First-principles data

crystal & symmetry & system & method & remark & result & experiment \\
\hline
monoclinic AlOPZn & P2 & - & r2SCAN+rVV10 & - & volumetric mass density 3.87 g/cc; E_hull (compound itself excluded from the hull) 162 meV atom⁻¹; cohesion energy 4.43 eV atom⁻¹ & - \\
orthorhombic AsHgNa & Pnma & - & r2SCAN & - & mean atomic volume 23.1 Å^3/atom & - \\
hexagonal GeMnPd & P6̄2m & - & r2SCAN & - & maximum magnetic moment on an individual atom 3.90 μ_B; magnetization 0.92 T; absolute DOS spin polarization at E_F 1 %; E(lowest non-FM order) − E(FM) 9 meV per magnetic atom & net moment 1.17 μB/atom (at 6 K) \\
monoclinic F₆FePd & C2/c & - & r2SCAN+U & - & maximum altermagnetic spin splitting 0.21 eV; average altermagnetic spin splitting 0.067 eV; E(lowest non-altermagnetic order) − E(lowest altermagnetic order) 0.0 meV per magnetic atom & - \\
orthorhombic Cs₂S₃Ti & Cmcm & - & HSE06 & - & calculated direct gap E_g^dir 2.19 eV; calculated E_gap with SO coupling 2.19 eV & - \\
Al2RuO5 & C2/c & - & r2SCAN+U & - & calculated band gap E_g 0.92 eV & - \\
(102) tetragonal GaHg₂LiS₄ surface & I4̄ & - & r2SCAN+rVV10 & - & γ_surf 0.52 J/m^2 & - \\
Sr2MnOS3 & P1 & - & r2SCAN & - & E_hull (compound itself excluded from the hull) 53 meV atom⁻¹ & - \\
orthorhombic MgMoO₃ & Cmcm & - & r2SCAN+U, by a search for non-collinear orders & - & net magnetic moment (non-collinear calculation) 0.00 μB per formula unit & - \\
trigonal Al₂CrGe₂Mo & P3₁12 & - & r2SCAN & - & net magnetic moment μ 0.33 μB/atom & - \\
monoclinic PdSe₂V & C2/m & - & r2SCAN & - & E_f -0.60 eV atom⁻¹ & - \\
orthorhombic CoFe₂Ir₃ & Cmmm & - & r2SCAN & - & shear modulus 118 GPa; Young's modulus 305 GPa & - \\
monoclinic Ba₄CoS₅ & P2₁/m & - & HSE06 & - & mean atomic volume 29.4 Å^3/atom & - \\
Fe3CoB3 & Pnma & - & r2SCAN & - & mean atomic volume 8.5 Å^3/atom & - \\
BeF2 & I41/a & - & r2SCAN0 & - & E_f -3.59 eV atom⁻¹ & BeF2 (phase not stated): formation enthalpy -1026.8 kJ/mol (298 K) \\
Hg2AuGaTe4 & I-42m & (110) surface & r2SCAN+rVV10 & - & γ_surf 0.31 J/m^2 & - \\
rhombohedral ClO₃SbTe & R32 & - & HSE06 & - & calculated band gap E_g 3.88 eV & - \\
triclinic CrNa₄O₁₂OsW₂ & P1̄ & - & r2SCAN+U & - & bulk elastic modulus 144 GPa & - \\
Sr3YScAs4 & Cm & - & r2SCAN & - & net magnetic moment μ 0.00 μB/atom & - \\
orthorhombic Ga₄O₅ & Pnma & - & r2SCAN & - & net magnetic moment μ 0.00 μB/atom & - \\
tetragonal manganese disilicide & I4/mmm & - & r2SCAN & - & net magnetic moment μ 0.00 μB/atom & - \\
monoclinic GeNi₂O₅Zn & C2 & - & r2SCAN+U & - & net magnetic moment μ 0.06 μB/atom & - \\
(110) monoclinic Ag₂K₈S₈W surface & C2 & - & r2SCAN & perhaps lowered by a distortion & γ_surf 0.28 J/m^2 & - \\
rhombohedral Sb₂Sn₂Zn & R3̄m & - & r2SCAN+rVV10 & - & volumetric mass density 5.67 g/cc; E_hull (compound itself excluded from the hull) 54 meV atom⁻¹; cohesion energy 2.85 eV atom⁻¹; D(E_F) 0.16 per eV per atom & - \\
tetragonal manganese cobaltite & P4₁22 & - & r2SCAN+U & - & mean atomic volume 10.3 Å^3/atom & - \\
(111) cubic CuFePt₆ surface & Fm3̄m & - & r2SCAN & - & γ_surf 1.75 J/m^2 & - \\
tetragonal AsCo₈Mn₄PSi₂ & P4/mmm & - & r2SCAN & - & shear modulus 109 GPa; Young's modulus 282 GPa & - \\
monoclinic GeSiSn₂ & P2₁/m & - & r2SCAN & - & E_f 0.04 eV atom⁻¹ & - \\
TiGe & Cmcm & - & r2SCAN & - & calculated band gap E_g 0.00 eV & - \\
trigonal SbSc₂Te₅ & P3̄m1 & - & r2SCAN+rVV10 & - & net magnetic moment μ 0.00 μB/atom & - \\
triclinic CrO₇SiTe & P1̄ & - & r2SCAN+rVV10 & the magnetic order is undecided & maximum magnetic moment on an individual atom 1.96 μ_B & - \\
CuScGaO4 & R3m & - & r2SCAN+U & - & volumetric mass density 5.15 g/cc; E_hull (compound itself excluded from the hull) 95 meV atom⁻¹ & - \\